Simulation summary

Compound	Symmetry	Case	experimental value	Method	Remark	Result
Al4CN2O	No. 121	P replacing C (P_C), sublattice concentration 1/5	-	TASK	-	calculated gap between filled and empty levels 0.000 eV
InGaSe3	C2/m	Sn substituting for Ga, 1 in 6	-	rVV10	-	calculated gap between filled and empty levels 0.000 eV
Mg2CdHgTe4	No. 156	Ga replacing Hg (Ga_Hg), sublattice concentration 1/4	-	DD-PBE0	-	calculated gap between filled and empty levels 0.000 eV
V3GaO8	No. 1	-	-	HISS	-	calculated gap between filled and empty levels 1.743 eV; largest spin moment on one atom 0.815 μB
Hf2TiGeO8	No. 3	neutral Ti interstitial (Ti_i), 36-atom host supercell	-	HISS	-	calculated gap between filled and empty levels 2.475 eV; net spin moment of the cell 2 μB; largest spin moment on one atom 0.736 μB
RuGa2	No. 70	In replacing Ga (In_Ga), sublattice concentration 1/32	-	DFT (PBEsol)	-	calculated gap between filled and empty levels 0.125 eV
Hg3Se2Te	Cc	-	-	hybrid DFT (HSE06)	-	calculated gap between filled and empty levels 0.061 eV
InGaPSb	I212121	neutral P-on-Ga antisite, 32-atom cell	-	hybrid DFT (HSE06)	-	calculated gap between filled and empty levels 0.000 eV
Hg4SSe2Te	No. 1	-	-	MS1	-	calculated gap between filled and empty levels 0.000 eV
In5GaNAs5	No. 1	neutral vacancy on the As sublattice (V_As) (site 4 of 5), 24-atom host supercell	-	DFT (r2SCAN)	-	calculated gap between filled and empty levels 0.000 eV
ordered Mg0.5Hg0.5S	No. 122	neutral vacancy on the Mg sublattice (V_Mg), 40-atom host supercell	-	DD-r2SCANH	-	calculated gap between filled and empty levels 0.000 eV
Pb5Sn2Se7	No. 2	neutral Pb antisite on the Se site (Pb_Se) (next to 4 Pb and 2 Sn), 28-atom host supercell	-	hybrid DFT (HSE06)	-	calculated gap between filled and empty levels 0.000 eV
epsilon-InSe	P-6m2	-	band gap 1.31 eV (4 K, near-band-edge photoluminescence peak)	DFT (LDA)	-	calculated gap between filled and empty levels 0.165 eV; calculated widest gap near the Fermi level 0.230 eV
8H-SiC	No. 186	Ir replacing Si (Ir_Si) (site 3 of 4), Ir doping level: 12.5%	-	DFT (r2SCAN)	-	calculated gap between filled and empty levels 0.000 eV
ordered Sn0.25Si0.25Ge0.5	No. 156	As replacing Ge (As_Ge) (site 2 of 8), sublattice concentration 1/24	-	TPSS	-	calculated gap between filled and empty levels 0.000 eV
ordered NbAs0.25P0.75	No. 6	neutral vacancy on the Nb sublattice (V_Nb) (site 6 of 8), 32-atom host supercell	-	r2SCAN+D3(BJ)	-	calculated gap between filled and empty levels 0.000 eV
BaSiSe3	No. 12	Al replacing Si (Al_Si), sublattice concentration 1/8	-	hybrid DFT (HSE06)	-	calculated gap between filled and empty levels 0.000 eV
CaC4O4	No. 141	neutral vacancy on the O sublattice (V_O), 36-atom host supercell	-	r2SCAN+D3(BJ)	-	calculated gap between filled and empty levels 1.773 eV
Ag2HgGeS3Se	No. 8	In replacing Hg (In_Hg), sublattice concentration 1/4	-	DFT (PBEsol)	-	calculated gap between filled and empty levels 0.000 eV
K2Cu3Se4O12	P-1	P substituting for O (site 5 of 6), 1 in 24	-	hybrid DFT (HSE06)	-	calculated gap between filled and empty levels 1.908 eV; net spin moment of the cell 7 μB; largest spin moment on one atom 0.792 μB
ZnTe	-	vanadium replacing Zn, V doping level: 25%	-	DFT (PBEsol)	-	calculated gap between filled and empty levels 0.000 eV
VMn3Te8	-	free-standing 2D crystal	-	hybrid DFT (HSE06)	doubtful: the moment doesn't fit the electron count, so bands are partly filled on this k-mesh	calculated gap between filled and empty levels 0.000 eV; largest spin moment on one atom 3.950 μB
Li6Nb2PO6	No. 1	two widely spaced dopants	-	r2SCAN+rVV10	-	calculated gap between filled and empty levels 0.423 eV
MgHfNi2Bi2	Fdd2	-	-	DFT (LDA)	-	calculated gap between filled and empty levels 0.077 eV